DFT results

crystal; space group; case; theory; remark; result; observed
Be2Hg2ZnS5; I-4m2; uniaxial [110] strain of -1.2%; r²SCAN; -; volume per atom 20 Å³ per atom; -
HfTiAl4; F-43m; -; GGA-PBEsol; -; E_form -0.4 eV/atom; -
SrPb2SnTe4; P4/mmm; -; evGW0@PBEsol; -; calculated direct band gap 0.833 eV; -
Li2MgGeTe4; I-4; -; GGA-PBEsol; -; E_form -0.6 eV/atom; -
TiNiCuAl; F-43m; (001) in-plane biaxial strain of +1%; GGA-PBEsol; -; volume per atom 13 Å³ per atom; -
Nb3Mo; Fm-3m; -; PET-MAD-S 1.6 (machine-learned potential); -; B0 126 GPa; Nb0.75Mo0.25 (alloy, Im-3m): bulk modulus 188.8 GPa (298 K, ultrasonic pulse superposition)
NaN3; R-3m; -; BLYP+D3(BJ); -; E_form -0.4 eV/atom; formation enthalpy 21.25 kJ/mol (298 K)
Zn2STe; R3m; -; TPSS; -; calculated energy gap 0.5 eV; ZnS0.5Te0.5 (alloy): band gap 2.36 eV
Sn3STe5; P3m1; -; BEEF-vdW; -; density of electronic states g(E) within roughly 0.2 eV on either side of the Fermi level 0.605 states/eV per atom; -
In3AlP2As2; P3m1; -3% uniaxial strain along [1-100]; HSE06; -; lowest optical phonon frequency at Γ (imaginary shown as negative) 39.03 1/cm; -
LaGa2Sb; P4/mmm; -; r²SCAN; -; "D_calc 6.867 g cm⁻³; ⟨dNN⟩ 3.231 Å; unit-cell parameter a 4.635 Å; lattice constant c 4.503 Å; avg. NN distance at the Ga site (12 neighbors) 3.247 Å"; -
Li4HCl2Br; P2/m; -; r²SCAN; -; "D_calc 2.256 g cm⁻³; ⟨dNN⟩ 2.314 Å; unit-cell parameter a 6.162 Å; lattice parameter b 3.654 Å; lattice constant c 6.171 Å; lattice angle β of the conventional cell 108.0 deg"; -
La4Pt2SiGe5; Fmm2; -; PET-OMat-S (machine-learned potential); -; "frequency of the highest optical mode at Γ in the computed cell 339.6 1/cm; formation energy referenced to the Pmm2 phases of La2PtGe3 and La2PtSi3 3.652 meV/atom"; -
BiSb3In4O12; Pm; -; HSE06; -; E_form -1.3 eV/atom; -
ScMnNi2; P4/mmm; -; HSE06; -; volume per atom 14 Å³ per atom; -
Sc2SeS; R-3m; -; GGA-PBEsol; -; "density of electronic states g(E) within roughly 0.2 eV on either side of the Fermi level 0.496 states/eV per atom; Fermi-surface average of vF 4.240 10⁵ m/s; Hill shear modulus 50.36 GPa; Hill-averaged Young's modulus 129.0 GPa; C11 160.0 GPa; C12 58.63 GPa"; -
Mg2WAu3; P4/mmm; -; GGA-PBEsol; -; "density of electronic states g(E) within roughly 0.2 eV on either side of the Fermi level 0.447 states/eV per atom; direction-averaged Drude plasma frequency 5.912 eV; bare in-plane plasma frequency ωp,ab 6.657 eV; Drude plasma energy ħω_p along the c axis 4.027 eV; direction-averaged ρλ 10.88 10⁻¹⁶ Ω m²; in-plane ρ0 × λ (⊥ c) 9.181 10⁻¹⁶ Ω m²"; -
Cs2Al2As2S; C2/m; -; GGA-PBEsol; doubtful: two programs disagree under PBEsol; CBM effective mass 0.35 m_0; -
CdHgZn4S6; P3m1; -; PET-OMat-S+D3(BJ) (machine-learned potential); without LO-TO splitting; highest phonon wavenumber at q = 0 (without LO–TO splitting) 338 1/cm; -
ScIr2Ga; Fm-3m; +2% biaxial strain in the (110) plane; GGA-PBEsol; without LO-TO splitting; highest phonon wavenumber at q = 0 (without LO–TO splitting) 287 1/cm; -
θ-Al2O3; C2/m; -; HSE06; -; calculated energy gap 6.6 eV; band gap 7.4 eV (θ)
ScPdAs; F-43m; -; mBJ; -; calculated direct band gap 1.123 eV; -
Na2CsNbO4; I-42m; -; HSE06; -; CBM effective mass 0.61 m_0; -
In3AlP3Sb; R3m; -; GGA-PBEsol; without LO-TO splitting; highest phonon wavenumber at q = 0 (without LO–TO splitting) 344 1/cm; -